Computed values

ordered Zn0.4Cd0.4Hg0.2Se [P3m1] by RPBE => calculated direct gap Eg,dir 0.290 eV
TiO2 [P6222] by B3LYP => calculated direct gap Eg,dir 5.307 eV [measured: TiO2 (anatase, I41/amd): smallest direct gap = 3.5 eV]
PbZnI4 [P3m1], biaxially strained by -2.4% in the (0001) plane by HSE06@PBE => calculated direct gap Eg,dir 2.979 eV
Li2SbNbO6 [R3] by LDA => calculated direct gap Eg,dir 3.162 eV
β-GaAlO3, biaxially strained by -2% in the (001) plane by HSE06@PBE => calculated direct gap Eg,dir 5.716 eV [measured: GaAlO3 (alloy, R-3c): band gap = 6.45 eV (film, XPS energy-loss onset)]
wurtzite GaN [P6_3mc] by mBJ => calculated direct gap Eg,dir 3.123 eV [measured: band gap = 3.4 eV (bulk)]
ScInN2 [P3m1], +3.6% biaxial strain in the (0001) plane by HSE06 => calculated direct gap Eg,dir 2.030 eV
InGa5As3Bi3 [P3m1] by r2SCANh => calculated direct gap Eg,dir 0.303 eV
moissanite-6H (SiC), uniaxial ε_[11-20] = +1%, ε⊥ = 0 by HSE06@PBE => calculated direct gap Eg,dir 4.141 eV [measured: unstrained SiC (cubic, F-43m): smallest direct gap = 6.0 eV (300 K)]
zinc blende GaP [F-43m] by HSE06@PBE => calculated direct gap Eg,dir 2.424 eV [measured: smallest direct gap = 2.8 eV (zincblende, 0 K)]
SeS2 [C2], biaxially strained by -2% in the (010) plane by PBE0 => calculated direct gap Eg,dir 3.381 eV
hexagonal BN, -3% biaxial strain in (0001), no Poisson relaxation by GW (G₀W₀@PBE) => calculated direct gap Eg,dir 5.505 eV [measured: BN (hexagonal (layered), P63/mmc): smallest direct gap = 6.42 eV (film, 300 K, photocurrent excitation spectroscopy)]
α-Al2S3 [P6_1] by PBE => calculated direct gap Eg,dir 3.252 eV [measured: band gap = 4.1 eV (α, 300 K)]
zinc-blende ZrC [F-43m] by GW (G₀W₀@PBE) => calculated direct gap Eg,dir 0.510 eV
GeF2 [Pnma], uniaxially strained by +3% along [010] by LDA => calculated direct gap Eg,dir 4.306 eV
HfZr2SnO8 [C222], keeping the HfZr2TiO8 lattice by PBEsol => calculated direct gap Eg,dir 4.401 eV
2H-WS2 by LDA => calculated direct gap Eg,dir 1.907 eV [measured: smallest direct gap = 1.97 eV (spectroscopic ellipsometry)]
wurtzite InN by HSE06 => calculated direct gap Eg,dir 0.755 eV [measured: band gap = 0.68 eV (300 K, direct)]
galena (PbS) [Fm-3m], uniaxial ε_[001] = +2.4%, ε⊥ = 0 by GW (G₀W₀@PBE) => calculated direct gap Eg,dir 0.694 eV [measured: unstrained PbS (rocksalt, Fm-3m): smallest direct gap = 0.41 eV (300 K)]
Mg2Zn2Si4P3N5 [P1], uniaxial ε_[100] = +2%, ε⊥ = 0 by HSE06 => calculated direct gap Eg,dir 2.868 eV
ordered In0.5Ga0.25Al0.25N [Pm] by HSE06 => calculated direct gap Eg,dir 1.972 eV
SiO2 [P6222] by WC => calculated direct gap Eg,dir 5.960 eV [measured: SiO2 (P42/mnm): optical gap = 8.75 eV (single crystal, 290 K, optical absorption threshold)]
ScBi3O6 [P-3m1] by PBE => calculated direct gap Eg,dir 1.413 eV
Sc2SnHfO6 [R-3], at 3 GPa by PBE => calculated direct gap Eg,dir 2.658 eV